Compound; Space group; Case; Method; Remark; Volume [Å³/atom]; lab value
antifluorite Mg2Si; -; -; r2SCAN meta-GGA; -; 21; volume = 21.34 Å³/atom (diffraction)
KNa2Sb; Fm-3m; at 3 GPa; DFT-LDA; -; 24; -
Ag3Sb; Pmm2; -; PET-MAD-S 1.6 (machine-learned potential); -; 20; volume = 18.69 Å³/atom (diffraction)
CaCu5; P6/mmm, hexagonal; -; r2SCAN meta-GGA; -; 15; -
LiPd2Sn; Fm-3m; -; DFT (PBEsol); -; 15; volume = 15.36 Å³/atom (diffraction)
HfNiGe; F-43m, cubic; -; DFT (PBE); -; 17; -
Heusler LiNi2Sn; -; -; PET-OMat-S (machine-learned potential); -; 13; volume = 13.25 Å³/atom (diffraction)
ZrOs; Pm-3m, cubic; -; rev-vdW-DF2; -; 18; volume = 17.37 Å³/atom (diffraction)
GaAl2Sb3; P3m1, trigonal; -; DFT (PBEsol); -; 29; -
hcp Hf; P63/mmc, hexagonal; -; DFT (PBE); -; 23; volume = 22.38 Å³/atom (diffraction)
HfVNbN3; I4mm, tetragonal; -; MACE-MPA-0 (machine-learned potential); not the ground state; 11; -
Hf2TiN3; P-3m1; -; PET-MAD-S 1.6 (machine-learned potential); -; 11; -
BeRh; Pm-3m; -; DFT-LDA; -; 10; -
TaZr2NbN4; P-6m2, hexagonal; -; DFT (PBEsol); -; 11; -
zinc-blende CdTe; F-43m, cubic; +1% biaxial strain in the (001) plane; SCAN; -; 35; unstrained CdTe (F-43m): volume = 34.01 Å³/atom (diffraction)
ScYN2; R3m; -; DFT (PBE); -; 16; -
rock-salt MgS; Fm-3m, cubic; -; DFT (PBEsol); -; 17; volume = 17.61 Å³/atom (diffraction)
AlNbC; R3m, rhombohedral; -; r2SCAN meta-GGA; -; 13; -
diamond cubic Si; -; -; DFT (PBEsol); -; 20; volume = 20.02 Å³/atom (diffraction)
AlGaN2; I-42d, tetragonal; -; PET-OMAD-S (machine-learned potential); -; 11; -
Al4AsSb3; P-4m2; -; PET-MAD-S 1.6 (machine-learned potential); -; 28; -
LiPbF3; Pm-3m, cubic; -; DFT (PBEsol); -; 11; -
WAlN2; P3m1, trigonal; -; r2SCAN meta-GGA; -; 11; -
LaMgBN; P4/nmm; -; DFT (PBE); -; 16; -